formula; space group; system; method; remark; result; experiment
HfTiNbN3; P3m1; -; PBEsol; -; heat of formation -1.70 eV/atom; -
TaN; P-62m; -; r2SCAN; -; V/N 11.4 Å3/atom; volume = 11.34 Å³/atom (diffraction)
Ti2Ni2SiGe; R3m, No. 160; (1,1) superlattice; PET-OMat-S (machine-learned potential); -; heat of formation -0.71 eV/atom; -
PdRuFe4; Cmme, No. 67; (2,2) superlattice; PBE; -; "mass per unit volume 9.185 g/cm³; mean NN distance 2.476 Å; unit-cell edge length a 2.912 Å; b lattice parameter 4.293 Å; lattice parameter c 24.93 Å; mean bond length at the Ru site for 14-fold coordination 2.747 Å"; -
CuAl2S4; -; freestanding sheet; PBE+D3(BJ); -; theoretical E_gap 0.00 eV; -
Fe2CuPtNi4; P2/m, No. 10; (1,1) superlattice; PBE; -; magnetic moment 1.05 μB per atom; -
InGaS2; -; freestanding sheet, double layer, interlayer rotation 180°, S at the Ga top site; HSE06@PBE; doubtful; VBM depth below vacuum 6.19 eV; -
Ga2AlInN2As2; P3m1, No. 156; (3,3) superlattice; PET-OMat-S (machine-learned potential); -; V/N 18.3 Å3/atom; -
Sc4AlGaN6; P4/mmm; 1 + 1 superlattice; SevenNet-0 (machine-learned potential); -; "Voigt–Reuss–Hill shear modulus 129.4 GPa; polycrystalline Young's modulus (Hill) 328.2 GPa; polycrystalline Poisson's ratio ν (Hill average) 0.268; polycrystalline longitudinal sound velocity 9.379 km/s; transverse acoustic velocity vT in polycrystalline form 5.279 km/s; ΘD (elastic) 792.4 K"; -
InSc2AlO6; R3, No. 146; -; LDA; -; heat of formation -3.27 eV/atom; -
CoPtAl2; P21, No. 4; -; PBEsol; -; mean bond length at the Pt site for 13-fold coordination 2.719 Å; -
NaLiTa2O6; R3, No. 146; -; PBE; -; V/N 11.6 Å3/atom; -
InGaSe2; -; freestanding sheet, 2L, θ = 180°, Se atop Se; PBE+D3(BJ); -; "unit-cell edge length a 3.885 Å; mean NN distance 2.570 Å; thickness between the outermost atoms 13.98 Å; distance between the centres of the two layers 8.853 Å"; -
zinc-blende GaP; F-43m; -; PBEsol; -; conduction-band effective mass 0.32 m0; electron mass = 0.25 m_e (n-type, cyclotron mass, B along [100], pulsed-field cyclotron resonance)
Be2YNbSiGe; P-3m1, No. 164; (2,2) superlattice; optB88-vdW; -; near-Fermi-level density of states (DOS, window half-width ≈ 0.4 eV) 0.248 states/eV per atom; -
PdBrCl; Cc, No. 9; (1,1) superlattice; GLLB-SC; -; conduction-band effective mass 0.72 m0; -